First-principles data

| Formula | Symmetry | Case | lab value | Method | Remark | Result |
|---|---|---|---|---|---|---|
| AlPO4 | P21 | (001) surface, 9.0 Å film | - | DFT (PBE) | - | electron affinity 4.07 eV |
| HgCd₂BeSe₄ | Pm | - | - | PET-OMAD-S (machine-learned potential) | - | volume 25.0 Å³ per atom |
| Ti₃CN₂ | P3̄m1 | - | - | DFT (PBEsol) | - | lowest optical phonon at the zone centre (negative if imaginary) 181.7 cm⁻¹ |
| Hf₂CS | R3̄m | Hᵢ[0], supercell size: 28 atoms, reference: pure elements | - | PET-MAD-S 1.6 (machine-learned potential) | - | formation energy 0.97 eV |
| Ni₃Pd | Pmmm | (110) surface plane, 6.2 Å thick film | - | DFT (PBEsol) | - | mean distance to the nearest neighbour 2.440 Å; distance between the film's outermost nuclei 4.324 Å; shortest distance between two atoms 2.392 Å |
| fcc Sr | - | - | C11 17 GPa (from measured phonon spectra), C12 9.9 GPa (single crystal, 298 K), C44 9.9 GPa (from measured phonon spectra) | DFT-LDA | doubtful: differences from other cells or methods may come from unequal k-meshes, smearings or other settings | elastic constant C11 21.60 GPa; elastic constant C12 24.53 GPa; elastic constant C44 19.06 GPa |
| hcp Al | P6₃/mmc | V(Al)[0], 72 atoms per supercell | - | DFT (PBEsol) | doubtful | density of states within about 0.4 eV of the Fermi level 0.475 states/eV per atom |
| δ′-Ti2N | I41/amd | neutral Ti interstitial, 30-atom cell, N-rich | - | DFT (PBEsol) | - | formation energy 6.19 eV |
| bcc In | - | - | - | DFT (PBEsol) | doubtful | density of states within about 0.4 eV of the Fermi level 0.493 states/eV per atom |
| ordered Hf₀.₂₅Zr₀.₇₅O₂ | P1 | - | - | DFT (PBEsol) | - | mean electron effective mass 2.40 electron masses |
| SnMo₂WTe₈ | Pm | 2D sheet, N = 2 layers | - | PBE+D3(BJ) | - | density of states within about 0.2 eV of the Fermi level 0.474 states/eV per atom |
| anti-CdI2-type Ti₂O | - | (112̄0) surface plane, 7.4 Å thick film | - | DFT (PBEsol) | - | mean distance to the nearest neighbour 2.006 Å; distance between the film's outermost nuclei 5.736 Å; shortest distance between two atoms 1.938 Å |
| LiHg3 | P63/mmc | neutral Hg-on-Li antisite, 24-atom cell | - | r2SCAN+D3(BJ) | doubtful | density of states within about 0.4 eV of the Fermi level 0.251 states/eV per atom |
| Al₇Co | C2/m | (010) surface plane, 7.1 Å thick film | - | DFT (PBEsol) | - | mean distance to the nearest neighbour 2.596 Å; distance between the film's outermost nuclei 5.893 Å; shortest distance between two atoms 2.401 Å |
| alpha-GeTe | - | (112̄0) surface plane, 8.4 Å thick film | - | HSE06@PBE | - | ionization potential 4.96 eV |
| high-temperature clinoenstatite (MgSiO₃) | - | (001) surface plane, 4.9 Å thick film | - | PBE+D3 | doubtful: it includes the strain energy of another functional's geometry | surface energy 1.28 J/m² |
| Al₄Ag₃ | R3m | (112̄0) surface plane, 4.4 Å thick film | - | MACE-MPA-0 (machine-learned potential) | - | surface energy 0.84 J/m² |
| ordered Pt₅InAs₀.₅P₀.₅ | Pmmm | - | - | optB88-vdW | - | density of states within about 0.4 eV of the Fermi level 0.228 states/eV per atom |
| ScInO₃ | C2/m | - | - | DFT (PBEsol) | - | lattice constant a 11.93 Å; lattice constant b 3.205 Å; lattice constant c 6.802 Å; density 5.520 g/cm³; mean distance to the nearest neighbour 2.045 Å; β of the conventional cell 106.0 ° |
| SbI₃Cl₂F₆ | P1̄ | - | - | DFT-LDA | doubtful: it includes the strain energy of another functional's geometry | energy of mixing from SbI3Cl8 and SbI3F8 in the P-1 structure 28.90 meV/atom |
| Fe₂SrAs₂ | I4/mmm | (101) surface plane, 11.3 Å thick film | - | DFT (PBE) | doubtful | density of states within about 0.2 eV of the Fermi level 1.087 states/eV per atom |
| beta-Si3N4 | P63/m | Ge substituting for N (site 1 of 2), 1 in 16 | - | PBE+D3(BJ) | - | computed gap between filled and empty levels 0.000 eV |
| B2 RuTi | Pm3̄m | - | - | DFT-LDA | - | density of states within about 0.2 eV of the Fermi level 0.272 states/eV per atom; mean Fermi velocity 6.624 10⁵ m/s |
| SnZnSe2 | R3m | sheet, 4 layers | - | rev-vdW-DF2 | doubtful | work function 6.27 eV |